Calculated properties

Calculations on an O atom (bonded to 3 Ga at 1.85 to 2.08 Å) in amorphous gallium-zinc oxide (2:1 Ga:Zn) (pristine structure from quench run 3) with HSE06 on r2SCAN geometries (remark: such values missed their lab check; a learned potential made the glass) yield a quadrupole coupling C_Q of ¹⁷O of 5.72 MHz. With rev-vdW-DF2//r2SCAN+rVV10, we obtain for the reaction Sc* + 3 F* + 3 HCOOH(g) → Sc vacancy + Sc(HCOO)3(g) + 3 HF(g) at a top Sc atom (originally bonded to 6 F) on six-coordinated surface site of ScF$_{3}$(100) (1.62 nm² surface cell) (remark: r2SCAN+rVV10 missed its lab check on which materials etch; includes a rearrangement of the surface; the vacancy's form may be peculiar to r2SCAN+rVV10) an overall reaction energy per atom removed of 4.20 eV. Calculations on the MoCl$_{4}$/Si$_{2}$H$_{6}$ thermal ALD process for Mo on Mo(111) (doses: 10 Pa for 2 s then 100 Pa for 10 s, with 5 s purges) with a mean-field microkinetic model on rev-vdW-DF2 (worse than guessing on published processes) (remark: this model missed its lab check; some by-products' volatility is assumed; no growth of Mo, with solid MoSi2 favoured; that may be false, as this functional puts deposition too far uphill) yield a net Mo growth per cycle (100 °C) of 0.00 atoms/nm². Calculations on Mg on Ga's site next to Mn on Ga's site in wurtzite GaN (P63mc) (charge -1, Cs symmetry, local vibrational mode: the 3rd highest of 4, in a phonon gap) with r²SCAN (remark: its lab check passed, but had no case like this) yield a harmonic wavenumber of 363 cm-1 and a harmonic wavenumber (²⁶Mg in place of ²⁴Mg at the defect's Mg) of 358 cm-1. With DD-r2SCAN, we obtain for Sb on Si's site next to interstitial Cl in diamond cubic Si (Fd-3m) (in its lowest form at each charge) a relaxation volume (charge 0) of 29.5 Å³, a slope of the formation energy with tensile biaxial strain in the (001) plane (charge 0, minimum over orientations) of -245 meV/%, a slope of the formation energy with tensile biaxial strain in the (001) plane (charge 0, maximum over orientations) of -211 meV/%, a slope of the formation energy with tensile strain under uniaxial stress along [110] (charge 0, minimum over orientations) of -187 meV/% and a slope of the formation energy with tensile strain under uniaxial stress along [110] (charge 0, maximum over orientations) of -41 meV/%. Calculations on the N$_{\mathrm{O}}$–O$_{\mathrm{N}}$ complex in Si$_{2}$N$_{2}$O (Cmc2$_{1}$) (energetically preferred configuration in each charge state) with HSE06 (remark: the supercell may bias an open shell's anisotropy; not checked against measurements) yield a change in formation energy at a hydrostatic volume change of -1.5% (charge +1, Fermi level at the valence band top) of -24 meV, a change in formation energy at a hydrostatic volume change of +1.5% (charge +1, Fermi level at the valence band top) of 15 meV, a change in formation energy at -2% biaxial strain in the (001) plane (charge +1, Fermi level at the valence band top) of -23 meV, a change in formation energy at +2% biaxial strain in the (001) plane (charge +1, Fermi level at the valence band top) of -47 meV, a change in formation energy at -1% strain under uniaxial stress along [100] (charge +1, Fermi level at the valence band top) of 8 meV and a change in formation energy at +1% strain under uniaxial stress along [100] (charge +1, Fermi level at the valence band top) of -9 meV. With r2SCAN+rVV10 with HSE06 band edges, we obtain for Pt$_{\mathrm{i}}$ in BiSbTe$_{3}$ (P2/m) (ordered alloy) (remark: a lower state may be missing; a further charge may be stable; this method missed its lab check) an only stable charge of 0.00 e. Calculations on an In atom (bonded to 5 O; 3.83 Å from the defect) at an O vacancy (charge +2; the missing O was bonded to 2 In and 1 Ga; nearest metals Ga at 2.1 Å, In at 2.3 Å, In at 2.4 Å, In at 3.4 Å and In at 3.6 Å) in amorphous indium-gallium oxide (2:1 In:Ga) with r²SCAN (remark: such values missed their lab check, which had only other elements; a learned potential made the glass) yield a quadrupole coupling C_Q of ¹¹⁵In of -183 MHz and a field-gradient asymmetry η of 0.81. With optB88-vdW//rev-vdW-DF2, we obtain for HCOOH* → CHOH* + O* on Ir(111) already carrying 7.8 × 10¹⁴ Cl adatoms/cm² (surface cell area 1.03 nm²) (remark: not checked against measurements; the layer rearranges into a higher form than its reference, and a lower one may exist; the search may have missed a lower arrangement of the layer) a reaction energy (each species adsorbed separately) of 0.83 eV. With r²SCAN, we obtain for the B$_{\mathrm{C}}$–H$_{\mathrm{i}}$ complex in 3C-SiC (3C polytype, charge 0, C2v symmetry, local vibrational mode: the 3rd highest of 3, in a phonon gap) (remark: its lab check passed, but had no case like this) an isotope shift of the harmonic wavenumber (D in place of the defect's H) of -19.2 cm-1 and a harmonic H/D wavenumber ratio (D in place of the defect's H) of 1.027. Calculations on a surface O atom (bonded to H and 2 Hf; 0.5 Å below the adsorbate-free surface's top heavy atom) beside reacted HCl (split into Cl (on Hf) and H (on O)) on bare, unpassivated amorphous HfO$_{2}$ (θ = 0.84 nm⁻²) with r2SCAN on r2SCAN+rVV10 geometries (remark: one small patch, and a learned potential made the glass; other products may be lower) yield a Bader charge of O (ground state) of -1.33 e and a Bader charge of O (with the core hole, counting its charge) of -0.81 e. Calculations on the N$_{\mathrm{O}}$–N$_{\mathrm{O}}$ complex in tetragonal GeO$_{2}$ (charge +1, spin 1/2, about C1 symmetry, nucleus: N with 1 N at 1.44 Å and 2 Ge at 1.92 to 1.93 Å, part of the defect and with the most spin) with PBEsol on HSE06 geometries (remark: this charge is never the stable one) yield an isotropic ¹⁴N hyperfine coupling a of 24.0 MHz, an axial ¹⁴N hyperfine coupling b (A∥ = a + 2b) of 31.2 MHz, a quadrupole coupling eQVzz/h of ¹⁴N of -3.94 MHz and a net spin on the atom (in its Voronoi cell) of 0.597 electrons. With LAK ΔSCF on r2SCAN geometries, we obtain for a Ga atom (with a share of the trapped electrons; neighbours O at 1.86, 1.90 and 1.95 Å; nearest metal Zn at 2.40 Å; 4.0 Å from the defect) at interstitial H (charge -1; as a hydroxyl; nearest metals Zn at 2.4 Å, Ga at 2.4 Å, Zn at 2.4 Å, Zn at 2.6 Å and Ga at 3.2 Å) in amorphous gallium-zinc oxide (1:1 Ga:Zn) (remark: not checked against measurements; a learned potential made the glass; metals trap two of the electrons; includes a lasting rearrangement of the glass; without the cell's charged background, about 0.2 eV higher per unit of positive charge) a core-level Ga 2p binding-energy shift (relative to its element's mean in the defect-free film) of -0.68 eV. With r²SCAN, we obtain for an O atom (bonded to 2 Ga and 1 Zn; 3.67 Å from the defect) at interstitial H (charge -1; as H on metal; nearest metals Ga at 1.6 Å, Ga at 2.3 Å, Ga at 2.8 Å, Ga at 2.9 Å and Zn at 3.0 Å) in amorphous gallium-zinc oxide (5:1 Ga:Zn) (remark: not checked against measurements; a learned potential made the glass; usually not the lowest form at this charge; without the cell's charged background, about 0.2 eV higher per unit of positive charge; with the core hole its sign may differ) an initial-state O 1s binding-energy shift (relative to its element's mean in the defect-free film) of -0.04 eV and an initial-state O 1s binding-energy shift (relative to the same atom without the defect) of -0.02 eV. Calculations on Hf$_{0.5}$Zr$_{0.5}$O$_{2}$:N in the monoclinic P21/c phase, N on 3.12% of the anion sublattice, compensating V_O on 1.56% of sites (epitaxially strained to the (111) plane of the polar phase at -2% biaxial strain, in its own lowest-energy orientation, single Hf$_{16}$Zr$_{16}$O$_{61}$N$_{2}$ SQS) with HSE06 on r2SCAN+rVV10 geometries (remark: not checked against measurements; the monoclinic phase is strongly distorted) yield a calculated band gap (counting any defect levels) of 4.8 eV. Calculations on Ru(acac)3 adsorbed on Ru(10-15) precovered with 5.9 NH per nm² (1.69 nm² cell, acac: acetylacetonate) with optB88-vdW//rev-vdW-DF2 (remark: the same calculation in rev-vdW-DF2 missed its lab check on clean surfaces; the layer rearranges into a higher form than its reference, and a lower one may exist; the search may have missed a lower arrangement of the layer) yield an adsorption energy (negative if bound) of -2.62 eV and a change in adsorption energy from the clean surface (positive if weaker) of 3.01 eV. With r²SCAN, we obtain for Mn on Ge's site at the 30° Shockley partial in Ge (Fd-3m) (Burgers vector 1/6⟨112⟩, line along ⟨110⟩, glide plane (111), core structure: glide set, with its core atoms paired along the line, one defect per 16.1 Å of line) a distance from Mn to its nearest atom (in the bulk, charge -2) of 2.44 Å, a Löwdin charge of Mn (in the bulk, charge -2) of 1.01 e and a Hirshfeld moment of Mn (in the bulk, charge -2) of 4.19 μB. Calculations on a top Hf atom (originally bonded to 6 F; already out on the surface, 6.3 Å from its lattice site) carrying 2 OH (the surface has 2 F fewer) on F-covered monoclinic HfO$_{2}$(-111), 18.3 F atoms/nm² (restructured surface, 1.31 nm² supercell) with r2SCAN+rVV10 (remark: the surface has many rebuilt forms, and lower ones may exist; the surface is metastable, as it has a lower form) yield a Bader charge of the Hf atom of 2.83 e, a total Bader charge of the ligands of -1.30 e, an outward displacement of the Hf atom of -1.32 Å, a length of the Hf atom's shortest bond to the surface of 2.12 Å and a number of the Hf atom's remaining bonds to the surface of 2. Calculations on the N$_{\mathrm{O}}$–H$_{\mathrm{i}}$ complex in bixbyite In$_{2}$O$_{3}$ (Ia-3) (spin state with total moment 1 μB for defect charge +3 and 0 μB for defect charge +2, metastable form of the defect at charge +2) with r²SCAN (remark: it has rearranged away from the named sites; one charge is never the lowest (negative U); the pair isn't bound at some charges; such values missed their lab check) yield a relaxation energy (charge +3, from the geometry of charge +2) of 0.98 eV, a Huang Rhys factor (charge +3, from the geometry of charge +2) of 28, an effective phonon energy (charge +3, along the +3/+2 configuration coordinate) of 30 meV, a relaxation energy (charge +2, from the geometry of charge +3) of 1.22 eV, a Huang Rhys factor (charge +2, from the geometry of charge +3) of 34 and an effective phonon energy (charge +2, along the +3/+2 configuration coordinate) of 32 meV. With ωB97M-V/SMD//B3LYP-D4, we obtain for the aqueous reaction of the H$_{2}$PO$_{4}$⁻ ion with BF$_{2}$-OSi(OH)$_{3}$ (a model cluster for borosilicate glass) that breaks the B–O bond (3 additional explicit H₂O, etchant at 1 mol L⁻¹, associative reaction path) (remark: this method missed its lab check; rough, as its top isn't a saddle) a Gibbs energy barrier at 25 °C (largest rise from the reactants or any minimum reached first) of 72.3 kJ/mol and a log10 of the Eyring rate per bond in s⁻¹ (25 °C, 1 mol/L of etchant) of 0.1. With r2SCAN with HSE06 band edges, we obtain for Ta$_{\mathrm{Ga}}$ in ordered Ga$_{0.25}$Al$_{0.75}$P (P-43m) (chemically ordered alloy, elemental reservoirs (Δμ$_{i}$ = 0 for all species)) (remark: not checked against measurements) a formation energy with Fermi level in mid gap of 2.09 eV and a most stable charge with Fermi level in mid gap of 1 e. Calculations on Li$_{2}$Sn$_{5}$ (P4/mbm) with r²SCAN yield a lattice constant a of 10.289 Å and a lattice constant c of 3.107 Å. Experiment gives Li2Sn5 (P4/mbm) a = 10.274, c = 3.125 Å (diffraction). With HSE06 on r2SCAN geometries, we obtain for an O atom (bonded to 3 In and 1 Zn at 1.94 to 2.29 Å) in amorphous In-Ga-Zn-O (In:Ga:Zn = 2:3:1) (pristine structure from quench run 3) (remark: such values missed their lab check; a learned potential made the glass) a quadrupole coupling C_Q of ¹⁷O of 4.12 MHz. With DD-r2SCAN, we obtain for Ir on Ti's site in rutile TiO2 (P42/mnm) (net spin 1 μB at charge 0 and 0 μB at charge -1) (remark: depends on the cell's size; the host also self-traps holes; such values missed their lab check) an emission width at 0 K (hole capture at charge -1) of 0.46 eV.